Simulation summary

compound  space group  system  experiment  functional  remark  result
LiBiTe2O8  C2/c  -  -  DFT-r2SCAN  -  density 6.91 g/cm³; energy above competing phases 36 meV/atom; cohesive energy 3.83 eV/atom
4Hb-TaS2  -  -  TaS2 (Fmm2): volume = 35.06 Å³/atom (diffraction)  rev-vdW-DF2  -  volume 19.0 Å³ per atom
rhombohedral RbZn2InO4  R-3m, rhombohedral  temperature: 300  -  DFT-r2SCAN  -  lattice thermal conductivity along c at 300 K by the Boltzmann equation in r2SCAN 8.35 W/(m K)
orthorhombic CsPrZnS3  Cmcm, orthorhombic  -  -  r2SCAN+rVV10  -  volume 28.7 Å³ per atom
cubic Ca8Pd  Fm-3m, cubic  -  -  DFT-PBEsol  -  shear modulus 9 GPa; Young's modulus 23 GPa
HfZrO4  Pc  -  -  MPB, on r2SCAN with the gap of HSE06  -  shortest wavelength at which a waveguide's dispersion is anomalous 510 nm
rhombohedral BaTeO3  R3c, rhombohedral  -  -  DFT-r2SCAN  -  shear modulus 16 GPa; Young's modulus 42 GPa
cubic Lu3HfN4  Pm-3m, cubic  -  -  G₀W₀@r2SCAN  a lower bound  lifetime of holes at 2 eV by G0W0 32.9 fs; inelastic mean free path of holes at 2 eV by G0W0 14.6 nm
orthorhombic AlSb (021) surface  Pbam, orthorhombic  -  -  r2SCAN+rVV10  -  surface energy 0.68 J/m²
hexagonal BeWN2 (10-13) surface  P6_3mc, hexagonal  -  -  r2SCAN+rVV10  may be polar  surface energy 3.27 J/m²
tetragonal Cd6InSb4I3  I-4m2, tetragonal  -  -  r2SCAN+rVV10  -  density 5.37 g/cm³; energy above competing phases 46 meV/atom; cohesive energy 2.12 eV/atom
monoclinic CoGeNb2O8  C2/m, monoclinic  -  -  r2SCAN+U, with HSE06's ε∞  -  static dielectric constant 45.0